Computed values

CsCl-type cesium auride (No. 221), +2.4% strain applied along the [001] axis
functional: SevenNet-l3i5+D3(BJ) (machine-learned potential)
remark: without LO-TO splitting
highest phonon wavenumber at q = 0 (without LO–TO splitting): 60 cm⁻¹

orthorhombic Ag2Mg (No. 71), -1.5% strain applied along the [001] axis
functional: PET-MAD-S 1.6 (machine-learned potential)
remark: without LO-TO splitting
highest phonon wavenumber at q = 0 (without LO–TO splitting): 218 cm⁻¹

trigonal Zr2HfS6 (No. 164)
functional: MACE-MPA-0 (machine-learned potential)
remark: without LO-TO splitting
highest phonon wavenumber at q = 0 (without LO–TO splitting): 328 cm⁻¹

trigonal Al3NP2 (No. 156)
functional: DFT (PBE)
remark: without LO-TO splitting
highest phonon wavenumber at q = 0 (without LO–TO splitting): 656 cm⁻¹

tetragonal HZO (No. 115)
functional: DFT (PBE)
remark: without LO-TO splitting
highest phonon wavenumber at q = 0 (without LO–TO splitting): 642 cm⁻¹

tetragonal Sn2CuAgNi4 (No. 123)
functional: DFT (PBEsol)
remark: without LO-TO splitting
highest phonon wavenumber at q = 0 (without LO–TO splitting): 246 cm⁻¹

tetragonal Zr2BiKO6 (No. 123)
functional: MACE-MPA-0 (machine-learned potential)
remark: without LO-TO splitting
highest phonon wavenumber at q = 0 (without LO–TO splitting): 770 cm⁻¹

TiTaRuCu (P4mm)
functional: PET-OMat-S (machine-learned potential)
remark: without LO-TO splitting
highest phonon wavenumber at q = 0 (without LO–TO splitting): 279 cm⁻¹

γ-indium monoselenide, under 1.5 GPa
functional: PET-OMAD-S+D3(BJ) (machine-learned potential)
remark: without LO-TO splitting
highest phonon wavenumber at q = 0 (without LO–TO splitting): 235 cm⁻¹
experiment: InSe (γ (3R), R3m) at ambient pressure: highest zone-centre phonon = 225 cm⁻¹ (single crystal, A1 nonpolar mode, Raman scattering)

AuInSn (Cm)
functional: MACE-MPA-0 (machine-learned potential)
remark: without LO-TO splitting
highest phonon wavenumber at q = 0 (without LO–TO splitting): 128 cm⁻¹

WSeTe (P-6m2), +1.5% biaxial strain in the (0001) plane
functional: DFT-LDA
remark: without LO-TO splitting
highest phonon wavenumber at q = 0 (without LO–TO splitting): 292 cm⁻¹

La2TiAlSe6 (P4/mmm)
functional: MACE-MPA-0 (machine-learned potential)
remark: without LO-TO splitting
highest phonon wavenumber at q = 0 (without LO–TO splitting): 315 cm⁻¹

cubic Sn2Ir (No. 225)
functional: PW91
remark: without LO-TO splitting
highest phonon wavenumber at q = 0 (without LO–TO splitting): 146 cm⁻¹

Ga2AlSb3 (Imm2), +1% uniaxial strain along [100]
functional: DFT (PBE)
remark: without LO-TO splitting
highest phonon wavenumber at q = 0 (without LO–TO splitting): 301 cm⁻¹

orthorhombic ReMoW2S8 (No. 25)
functional: PBE+D3(BJ)
remark: without LO-TO splitting
highest phonon wavenumber at q = 0 (without LO–TO splitting): 432 cm⁻¹

WC-type NbN (P-6m2), -2.4% biaxial strain in the (10-10) plane, other dimensions held
functional: DFT (PBE)
remark: without LO-TO splitting
highest phonon wavenumber at q = 0 (without LO–TO splitting): 589 cm⁻¹

trigonal PtK2C2 (No. 164), +3% strain applied along the [11-20] axis
functional: DFT (PBE)
remark: without LO-TO splitting
highest phonon wavenumber at q = 0 (without LO–TO splitting): 1779 cm⁻¹
experiment: unstrained PtK2C2 (P-3m1): highest zone-centre phonon = 1840 cm⁻¹ (powder, Raman)

trigonal ZnCdMgO3 (No. 156), -1.5% strain applied along the [1-100] axis
functional: DFT (PBE)
remark: without LO-TO splitting
highest phonon wavenumber at q = 0 (without LO–TO splitting): 512 cm⁻¹

tetragonal NiCo2Fe3 (No. 123)
functional: PET-OMat-S (machine-learned potential)
remark: without LO-TO splitting
highest phonon wavenumber at q = 0 (without LO–TO splitting): 247 cm⁻¹

cotunnite-type PbBr2 (Pnma)
functional: DFT (PBEsol)
remark: without LO-TO splitting
highest phonon wavenumber at q = 0 (without LO–TO splitting): 145 cm⁻¹

PbMgS2 (P3m1)
functional: PET-OMat-S (machine-learned potential)
remark: without LO-TO splitting
highest phonon wavenumber at q = 0 (without LO–TO splitting): 308 cm⁻¹

hexagonal InBN2 (No. 187)
functional: rev-vdW-DF2
remark: without LO-TO splitting
highest phonon wavenumber at q = 0 (without LO–TO splitting): 875 cm⁻¹

orthorhombic WHfO5 (No. 38)
functional: SevenNet-0 (machine-learned potential)
remark: without LO-TO splitting
highest phonon wavenumber at q = 0 (without LO–TO splitting): 879 cm⁻¹

tetragonal ZnCo6GeC2 (No. 123)
functional: MACE-MPA-0 (machine-learned potential)
remark: without LO-TO splitting
highest phonon wavenumber at q = 0 (without LO–TO splitting): 641 cm⁻¹

rock-salt NaCl (Fm-3m)
functional: PBE+D3(BJ)
remark: without LO-TO splitting
highest phonon wavenumber at q = 0 (without LO–TO splitting): 178 cm⁻¹
experiment: NaCl (Fm-3m): highest zone-centre phonon = 164 cm⁻¹ (film, far-infrared transmission)

trigonal lithium gallium sulfide (No. 164), (0001)-plane biaxial strain: +1.5%
functional: DFT (PBEsol)
remark: without LO-TO splitting
highest phonon wavenumber at q = 0 (without LO–TO splitting): 366 cm⁻¹

trigonal SnSi5 (No. 156), (0001)-plane biaxial strain: +0.5%
functional: GFN1-xTB (tight binding)
remark: without LO-TO splitting
highest phonon wavenumber at q = 0 (without LO–TO splitting): 465 cm⁻¹

trigonal hafnium ditelluride (No. 164), at the lattice parameters of PdTe2
functional: PBE+D3(BJ)
remark: without LO-TO splitting
highest phonon wavenumber at q = 0 (without LO–TO splitting): 203 cm⁻¹

orthorhombic NiNa2O2 (No. 71), +1% strain applied along the [100] axis
functional: PET-MAD-S 1.6 (machine-learned potential)
remark: without LO-TO splitting
highest phonon wavenumber at q = 0 (without LO–TO splitting): 618 cm⁻¹

tetragonal SnZr3Ba4O12 (No. 123), (001)-plane biaxial strain: +1%
functional: DFT (PBEsol)
remark: without LO-TO splitting
highest phonon wavenumber at q = 0 (without LO–TO splitting): 733 cm⁻¹

hexagonal TiZrN2 (No. 187), (0001)-plane biaxial strain: +1.5%
functional: PET-OMAD-S (machine-learned potential)
remark: without LO-TO splitting
highest phonon wavenumber at q = 0 (without LO–TO splitting): 667 cm⁻¹

Li2TaSbO6 (R3)
functional: vdW-DF-cx
remark: without LO-TO splitting
highest phonon wavenumber at q = 0 (without LO–TO splitting): 814 cm⁻¹